First-principles data

dipotassium disilicate (No. 88); HSEsol; computed band gap: 6.10 eV
AlHO2, freestanding sheet; HSEsol; computed band gap: 5.02 eV
HfSiC2 (No. 186), +1.6% biaxial strain in the (0001) plane, other dimensions held; mBJ; computed band gap: 1.93 eV
Pb3SnTi2O9 (No. 123); PBEsol; computed band gap: 1.76 eV
Rb2AgTaS4 (No. 70); r2SCAN; computed band gap: 2.85 eV
zircon-type thulium orthovanadate, +2% uniaxial strain along [110], other dimensions held; PBE; computed band gap: 0.24 eV [experimental value: unstrained TmVO4 (I41/amd): band gap 3.7 eV (optical measurement)]
carbon (No. 166), +1.6% biaxial strain in the (0001) plane; HSE06; computed band gap: 0.00 eV [experimental value: unstrained C (diamond, Fd-3m): band gap 5.33 eV (298 K)]
SnGeSi14 (No. 111), +0.8% biaxial strain in the (001) plane; HSE06@PBE; computed band gap: 0.83 eV
ReSSe (No. 186), at 2 GPa; r2SCAN; computed band gap: 0.00 eV [experimental value: ReSSe (alloy, P-1) at ambient pressure: optical gap 1.39 eV (exciton peak in optical absorption)]
Cd4HgS2Te3 (No. 8); PBE+D3(BJ) (remark: doubtful: the gap is so narrow that the bands may be crossed or inverted); computed band gap: 0.14 eV
HfPtS4 (P2/m); PBE+D3(BJ); computed band gap: 0.68 eV
In2GaAlP4 (P3m1), on the lattice of In2GaAlAs4; r2SCAN+D3(BJ); computed band gap: 0.61 eV [experimental value: unstrained Al0.25Ga0.25In0.5P (alloy, F-43m): band gap 2.25 eV (disordered alloy, at direct-indirect crossover composition)]